Computed values

Task: estimate the DFT (LDA) result for the iron platinum (100) surface in #12 (17.3 Å film).
Answer: net magnetic moment μ 1.57 μB per atom

Q: What does DFT-PBEsol give for the (100) surface of Co2PdSi2 in P4/mbm (6.6 Å film)?
A: The net magnetic moment μ is 0.14 μB per atom.

Q: What does DFT-PBEsol give for a (10-11)-oriented surface of zirconium manganese germanide (ZrMn$_{6}$Ge$_{6}$) in #191 (11.5 Å film)?
A: The net magnetic moment μ is 0.94 μB per atom.

Q: What does HLE16 give for Cu$_{2}$Ge$_{3}$O$_{8}$ in #12 (remark: not the ground state)?
A: The net magnetic moment μ is 0.15 μB per atom.

Q: What does r²SCAN+rVV10 give for a (10-10)-oriented surface of Sc-Co compound ScCo$_{2}$ in #194 (4.1 Å film)?
A: The net magnetic moment μ is 0.96 μB per atom.

Measurements on MnFe2Ge (hexagonal DO19, P63/mmc) find a saturation moment per atom of 1.255 μB (5 K, vibrating sample magnetometry).
Q: What does DFT-r2SCAN give for MnFe2Ge in F-43m?
A: The net magnetic moment μ is 2.13 μB per atom.

Task: estimate the r²SCAN+SOC result for cobalt nickel boride (CoNi$_{2}$B) in #63.
Answer: net magnetic moment μ 0.48 μB per atom

Q: What does DFT-r2SCAN give for a thin film exposing the (100) face of YRh$_{2}$B$_{2}$C (about 8 Å thick, with Cu for the outermost Rh)?
A: The net magnetic moment μ is 0.05 μB per atom.